DFT results

Compound; Symmetry; System; Theory; Result; measured
TiNbAu; P4/nmm; -; DFT-LDA; DOS near E_F (about ±0.2 eV) 0.899 states/eV per atom; -
AgSnF6; P-1; -; r²SCAN; DOS near E_F (about ±0.2 eV) 0.611 states/eV per atom; -
Zr2PdAl3; R-3m; -; GGA-PBEsol; "DOS near E_F (about ±0.2 eV) 0.996 states/eV per atom; Voigt–Reuss–Hill shear modulus 77.38 GPa; E_Hill 194.8 GPa; stiffness matrix element C11 242.6 GPa; stiffness matrix element C12 68.74 GPa; stiffness matrix element C13 85.89 GPa"; -
L10 iron platinum; P4/mmm; uniaxial strain ∥ [100]: +1%; HSE12s; "DOS near E_F (about ±0.2 eV) 0.335 states/eV per atom; electron spin polarization in an energy window around E_F -44.74 %; largest local magnetic moment (spin contribution) 3.620 μB; strain energy per atom 0.976 meV atom⁻¹; uniaxial stress (+ tensile, − compressive) 1.780 GPa"; FePt (P4/mmm): ordered moment = 2.8 μB (for Fe, by neutron diffraction, on a bulk sample)
NbNi2; Immm; -; r²SCAN; "DOS near E_F (about ±0.2 eV) 0.692 states/eV per atom; mean carrier speed at the Fermi energy 3.762 10⁵ m/s"; -
NbWS4; Amm2; -; rVV10; DOS near E_F (about ±0.2 eV) 0.472 states/eV per atom; -
BaIr2Ru; R3m; -; GGA-PBEsol; "DOS near E_F (about ±0.2 eV) 1.203 states/eV per atom; mean carrier speed at the Fermi energy 2.697 10⁵ m/s; Voigt–Reuss–Hill shear modulus 44.78 GPa; E_Hill 118.7 GPa; stiffness matrix element C11 331.1 GPa; stiffness matrix element C12 151.5 GPa"; -
Ag3Al; P6_3/mmc; -; HSE; DOS near E_F (about ±0.2 eV) 0.290 states/eV per atom; -